Within GW (G0W0 from LDA), tetragonal NaMgAs in No. 129 (under an applied pressure of 0.5 GPa) is found to have a calculated min. direct gap of 1.695 eV.

Within HSE06@PBE, tetragonal HfWO5 in No. 107 (under an applied pressure of 3 GPa) is found to have a calculated min. direct gap of 3.340 eV.

Within HSE, monoclinic K2ClBr in No. 12 (+6.75% shear, axes [100] and [010]) is found to have a calculated min. direct gap of 5.816 eV.

ScPb2TaO6 in Pmm2 (+2% biaxial strain in the (001) plane) was studied in DFT-LDA, where its calculated min. direct gap equals 2.448 eV.

Within PBEsol+D3(BJ), monoclinic Ga5AlP3As3 in No. 6 (+2.4% biaxial strain parallel to (010)) is found to have a calculated min. direct gap of 0.510 eV.

Pb2CdS2Se in P3m1 was studied in HSE, where its calculated min. direct gap equals 1.155 eV.

Experimentally, HfO2 (phase not stated) has a smallest direct gap of 5.9 eV. rutile hafnium oxide was studied in HSE06@PBE, where its calculated min. direct gap equals 5.912 eV.

Within GGA-PBEsol, rhombohedral TiSn3S8 in No. 166 is found to have a calculated min. direct gap of 0.462 eV.

TaNbBi2O10 in Pm (on the lattice of TaNbV2O10) was studied in r²SCAN, where its calculated min. direct gap equals 1.419 eV.

trigonal ZrSi7C8 in No. 156 was studied in PBE0@PBE, where its calculated min. direct gap equals 2.501 eV.

trigonal In2GaPAs2 in No. 156 was studied in HSE, where its calculated min. direct gap equals 0.502 eV.

CaCd2As2 in P-3m1 (-0.5% biaxial strain in the (0001) plane) was studied in HSE06@PBE, where its calculated min. direct gap equals 0.828 eV.

Within mBJ, orthorhombic indium(I) iodide in No. 63 (under an applied pressure of 6 GPa) is found to have a calculated min. direct gap of 0.911 eV.

In the lab, SrTiO3 (Pm-3m) shows a smallest direct gap of 3.77 eV (cubic perovskite, single crystal, 300 K, spectroscopic ellipsometry). Within HSE, cubic strontium titanate in No. 221 is found to have a calculated min. direct gap of 3.723 eV.

rhombohedral Rb2Sn2O3 in No. 166 (-0.5% biaxial strain parallel to (0001)) was studied in HSE06@PBE, where its calculated min. direct gap equals 1.873 eV.

Within DFT-LDA, triclinic Al2Ge4O11 in No. 2 is found to have a calculated min. direct gap of 2.166 eV.

Within HSE06@PBE, SbAlP2 in Cm is found to have a calculated min. direct gap of 1.140 eV.

Within PBEsol+SOC, a sheet of GaSBr (+1% biaxial strain in its plane) is found to have a calculated min. direct gap of 1.543 eV.

Experiment gives BeTe (F-43m) a smallest direct gap of 4.2 eV. Within revPBE, cubic beryllium telluride in No. 216 is found to have a calculated min. direct gap of 3.677 eV.

Within PBE+D4, rhombohedral MgZn4S5 in No. 160 (+3% biaxial (0001) strain at constant perpendicular cell length) is found to have a calculated min. direct gap of 1.827 eV.

Within GGA-PBEsol, an atomically thin sheet of W2Se3S (isotropic in-plane strain of +0.5%) is found to have a calculated min. direct gap of 1.657 eV.

Experimentally, unstrained Si3N4 (c (cubic), Fd-3m) has a band gap of 4.8 eV. gamma-silicon nitride (-2.4% biaxial strain parallel to (001)) was studied in HSE06@PBE, where its calculated min. direct gap equals 4.629 eV.

Within r²SCAN, trigonal Ga3PAs2 in No. 156 (-1.5% biaxial strain parallel to (0001)) is found to have a calculated min. direct gap of 1.163 eV.

Within HSE06@PBE, rhombohedral yttrium orthoaluminate in No. 167 (+2.25% biaxial (0001) strain at constant perpendicular cell length) is found to have a calculated min. direct gap of 6.773 eV.